DFT results

1. ScZrP2 (P4/mmm): r2SCAN unit-cell parameter a 3.749 Å, unit-cell edge length c 5.292 Å
2. Y2Au (Pnma): r2SCAN unit-cell parameter a 7.141 Å, b-axis length 4.978 Å, unit-cell edge length c 8.926 Å, ρ 7.846 g/cm³, ⟨d_NN⟩ 2.895 Å, smallest interatomic separation 2.882 Å; vs measured: a = 7.115, b = 4.933, c = 8.908 Å (293 K, diffraction, on the paper's own axes)
3. orthorhombic lanthanum tantalate, niobium-on-lanthanum substitution (Nb_La), substitution level 1/4: PBEsol unit-cell parameter a 3.810 Å, b-axis length 14.90 Å, unit-cell edge length c 5.474 Å, ⟨d_NN⟩ (dopant site, 9-fold coordination) 2.491 Å, relative change in mean atomic volume -4.056 %
4. MgPt6Ga (P4/mmm), zinc-on-platinum substitution (Zn_Pt) (next to 4 Mg and 8 Pt), substitution level 1/24: r2SCAN unit-cell parameter a 3.933 Å, unit-cell edge length c 7.766 Å, ⟨d_NN⟩ (dopant site, 12-fold coordination) 2.771 Å, relative change in mean atomic volume -0.153 %
5. Nb2CN (Imm2): r2SCAN unit-cell parameter a 3.003 Å, b-axis length 5.721 Å, unit-cell edge length c 5.203 Å
6. Rb2Li2ThO4 (C2/m), tantalum-on-thorium substitution (Ta_Th), x_Ta = 16.7%: r2SCAN unit-cell parameter a 12.67 Å, b-axis length 3.571 Å, unit-cell edge length c 6.725 Å, ⟨d_NN⟩ (dopant site, 6-fold coordination) 2.081 Å, relative change in mean atomic volume -2.376 %
7. MoSn2 (I4/mcm), cadmium-on-tin substitution (Cd_Sn), substitution level 1/16: r2SCAN unit-cell parameter a 6.803 Å, unit-cell edge length c 5.407 Å, ⟨d_NN⟩ (dopant site, 15-fold coordination) 3.295 Å, relative change in mean atomic volume 0.383 %
8. ZrNbV4 (F-43m), titanium-on-zirconium substitution (Ti_Zr), substitution level 1/4: r2SCAN unit-cell parameter a 7.198 Å, ⟨d_NN⟩ (dopant site, 16-fold coordination) 2.963 Å, relative change in mean atomic volume -1.297 %